ordered In<sub>0.5</sub>Al<sub>0.5</sub>N [Pmc2<sub>1</sub>, #26] was studied in LDA, where its orientationally averaged effective hole mass (harmonic average) equals 0.504 m_e.
CsK3F4 [Pm-3m] was studied in PET-OMAD-S (machine-learned potential), where its G<sub>VRH</sub> equals 14.23 GPa, its E<sub>VRH</sub> equals 36.52 GPa, its highest Γ-point phonon frequency of the simulation cell equals 233.6 cm^-1, its ΔE<sub>mix</sub> vs. Fm-3m CsF and Fm-3m KF equals 43.13 meV atom⁻¹, its ν<sub>H</sub> equals 0.283 and its polycrystalline longitudinal elastic wave velocity v<sub>l</sub> equals 3.837 km s⁻¹.
Within PBEsol, NaHF2 [R-3m] (at 2 GPa) (remark: doubtful) is found to have a CTE ∥ c at 300 K of -1.716 ×10⁻⁶ K⁻¹.
Within PBE, HfZrCSi [P4/mmm, #123] (remark: without LO-TO splitting) is found to have a top zone-centre optical mode of 462 cm^-1.
Within mBJ, ordered Sn<sub>0.5</sub>Si<sub>0.5</sub>O<sub>2</sub> [I-4, #82] is found to have an effective mass of electrons of 0.86 m_e.
Within PBEsol, 3R-CaSi<sub>2</sub> [R-3m, #166] (at p = 4 GPa) is found to have a DOS within ~0.2 eV of E<sub>F</sub> of 0.255 states/eV per atom, a mean Fermi velocity ⟨v<sub>F</sub>⟩ of 4.079 10⁵ m/s, a polarization-averaged intraband plasma energy of 2.516 eV, an intraband plasma frequency ω<sub>p</sub> (E ∥ c) of 3.014 eV, a ρ<sub>0λ</sub> averaged over transport directions of 35.23 10⁻¹⁶ Ω m² and a basal-plane resistivity scaling figure of merit (ρ<sub>0λ</sub>) of 36.75 10⁻¹⁶ Ω m².
Within PBEsol, ScCuS2 [P3m1] is found to have a unit-cell parameter a of 3.702 angstrom, a unit-cell parameter c of 5.917 angstrom, a ρ of 4.081 g/cm3 and an average nearest-neighbor distance of 2.324 angstrom. Experiment gives it a = 3.733, c = 6.098 Å (trigonal, single crystal).
Within B3LYP, Li<sub>3</sub>As [P6<sub>3</sub>/mmc, #194] (fixed Li<sub>3</sub>P cell) is found to have a calculated bandgap energy of 1.82 eV.
antifluorite Li2S [Fm-3m] was studied in LDA, where its atomic volume equals 14.4 Å³ per atom. In experiments on it, the volume is 15.62 Å³/atom (diffraction).
2H-SiC (+0.8% equibiaxial strain in (0001)) was studied in r2SCAN, where its calculated bandgap energy equals 2.77 eV. Measurements on unstrained SiC (2H, P63mc) find a band gap of 3.33 eV (indirect).
Within SevenNet-0 (machine-learned potential), AgZn<sub>2</sub> [I4/mcm, #140] is found to have an atomic volume of 17.3 Å³ per atom.
Within PET-MAD-S 1.6 (machine-learned potential), Mg<sub>2</sub>Sb [Fm-3m, #225] is found to have a formation energy of -0.28 eV per atom.